[r²SCAN] BaFCl (space group P-6m2, no. 187) (remark: without LO-TO splitting): top zone-centre optical mode = 280 cm-1
[r²SCAN] Cd3Zn2Se2Te3 (space group R3m, no. 160), (0001) in-plane biaxial strain of +1.5% (remark: without LO-TO splitting): top zone-centre optical mode = 215 cm-1
[HSE06] YB (space group R-3m) (remark: without LO-TO splitting): top zone-centre optical mode = 667 cm-1
[MACE-MPA-0 (machine-learned potential)] Ru-Rh-Ag compound RuRh2Ag (space group P3m1, no. 156), in the RuCo2Ag lattice (remark: without LO-TO splitting): top zone-centre optical mode = 276 cm-1
[r²SCAN] CsRbCaCl4 (cesium rubidium calcium chloride) (space group I4mm, no. 107), (001) in-plane biaxial strain of -1.2% (remark: without LO-TO splitting): top zone-centre optical mode = 315 cm-1
[HSE06] Y3Co2Ga (space group P4/mmm) (remark: without LO-TO splitting): top zone-centre optical mode = 183 cm-1
[PBEsol] InGa3As3N (space group Pm), +1.2% uniaxial strain along [001] (remark: without LO-TO splitting): top zone-centre optical mode = 550 cm-1
[r²SCAN] MgZn2SeTe2 (space group P3m1, no. 156) (remark: without LO-TO splitting): top zone-centre optical mode = 292 cm-1
[PBEsol] Nb-Co compound NbCo (space group P2/m, no. 10) (remark: without LO-TO splitting): top zone-centre optical mode = 239 cm-1
[PET-OMat-S (machine-learned potential)] chalcopyrite AgAlS2 (space group I-42d), +1.2% biaxial strain in the (110) plane (remark: without LO-TO splitting): top zone-centre optical mode = 414 cm-1
[MACE-MPA-0+D3(BJ) (machine-learned potential)] chalcopyrite CdGeAs2 (space group I-42d), -3% uniaxial strain along [110] (remark: without LO-TO splitting): top zone-centre optical mode = 253 cm-1; vs experiment: CdGeAs2 (I-42d): highest zone-centre phonon = 274 cm⁻¹ (at room temperature, by Raman scattering, on a slice of an ingot)
[Stillinger-Weber (force field)] HgZn2SeTe2 (space group Imm2, no. 44), +1% uniaxial deformation along [010] (remark: without LO-TO splitting): top zone-centre optical mode = 300 cm-1
[MACE-MPA-0 (machine-learned potential)] Ag4CuAu3Sb4 (silver copper gold antimonide) (space group I-42m, no. 121) (remark: without LO-TO splitting): top zone-centre optical mode = 133 cm-1
[PBEsol] Zr-Ti-Li-In compound ZrTiLiIn (space group P4mm, no. 99) (remark: without LO-TO splitting): top zone-centre optical mode = 444 cm-1
[PBEsol] AgZn3InSe5 (silver zinc indium selenide) (space group P1, no. 1) (remark: without LO-TO splitting): top zone-centre optical mode = 232 cm-1
[LDA] In3P2As (space group Imm2, no. 44) (remark: without LO-TO splitting): top zone-centre optical mode = 331 cm-1
[rVV10] AlSeH (space group P1, no. 1) (remark: doubtful: the differences between the cells may be largely numerical noise or rounding; without LO-TO splitting): top zone-centre optical mode = 4273 cm-1
[PBEsol] SiO2 (space group C2), -0.75% uniaxial strain along [100] (remark: without LO-TO splitting): top zone-centre optical mode = 1177 cm-1; vs experiment: unstrained SiO2 (rutile (stishovite), P42/mnm): highest zone-centre phonon = 967 cm⁻¹ (Raman scattering)
[LDA] CdHg2MgTe4 (space group I-4) (remark: without LO-TO splitting): top zone-centre optical mode = 261 cm-1
[PET-OMAD-S (machine-learned potential)] Ba-Rh-Sn compound BaRh2Sn (space group R-3m, no. 166), +1.5% axial strain along [0001] at fixed cross-section (remark: without LO-TO splitting): top zone-centre optical mode = 218 cm-1
[r²SCAN] Ni-Co compound Ni2Co3 (space group I4/mmm, no. 139) (remark: without LO-TO splitting): top zone-centre optical mode = 246 cm-1
[PET-OMAD-S+D3(BJ) (machine-learned potential)] NaLiIn2Te4 (sodium lithium indium telluride) (space group I-4, no. 82) (remark: without LO-TO splitting): top zone-centre optical mode = 320 cm-1
[SevenNet-0 (machine-learned potential)] OsP4 (osmium phosphide) (space group C2221, no. 20), in the FeP4 lattice (remark: without LO-TO splitting): top zone-centre optical mode = 505 cm-1
[HSE06+D3] solid hydrogen peroxide (HO), +2.4% equibiaxial strain in (110), other strain components zero (remark: without LO-TO splitting): top zone-centre optical mode = 3448 cm-1